Calculated properties

Crystal  Space group  System  measured  Functional  Remark  Result
vanadium molybdenum silicide (VMoSi)  P-62m  (10-10) slab, thickness t = 23.0 Å  -  BEEF-vdW  -  density of states within about 0.2 eV of the Fermi level 0.630 states/eV per atom
mercury phosphide (HgP2)  P4_32_12  (001) slab, thickness t = 4.9 Å  -  HISS  -  calculated band gap 2.08 eV
molybdenum diphosphide  Cmc2_1  (100) slab, thickness t = 7.8 Å  -  r2SCAN  -  work function 4.27 eV
NbPd9Ag2  P4/mmm  Au substituting for Pd (site 1 of 4), 1 in 18  -  SCAN+rVV10  -  density of states within about 0.4 eV of the Fermi level 0.769 states/eV per atom
zirconium niobium cobalt germanide (Zr2NbCo4Ge4)  Imm2  -  -  HSE06  -  energy of formation -0.40 eV/atom
thallium indium telluride (Tl7InTe4)  P3m1  -  -  r2SCAN  -  density 7.973 g/cm³; mean distance to the nearest neighbour 3.172 Å; lattice constant a 9.643 Å; lattice constant c 5.317 Å; mean distance from In to its 6 nearest neighbours 3.192 Å; mean distance from Tl to its 6 nearest neighbours 3.365 Å
ordered ZnS0.75Te0.25  R3m  -  -  MACE-MPA-0 (machine-learned potential)  -  volume 22.3 Å³/atom
Sc3Ru2IrAl3 intermetallic  P-62m  (10-10) slab, thickness t = 11.7 Å  -  HSE06  -  density of states within about 0.2 eV of the Fermi level 0.290 states/eV per atom
σ-nickel pyrophosphate  P2_1/c  -  -  PBEsol+DMFT  not the ground state  largest lasting moment of a d shell in the paramagnet 1.900 μB; largest instantaneous moment of a d shell 1.926 μB
pyrite-type zinc peroxide  -  -  ZnO2 (Pa-3): band gap = 4.5 eV (nanostructure, optical measurement)  M08-HX  -  calculated widest gap near the Fermi level 8.119 eV; calculated gap between filled and empty levels 8.119 eV
AsSTh  P4/nmm  -  -  SG4  -  density of states within about 0.2 eV of the Fermi level 0.340 states/eV per atom
Bi2Se2Te  -  S_Se center (3-fold site) in a sheet, dopant: S, 12.5%  -  r2SCAN  doubtful  electron affinity 4.44 eV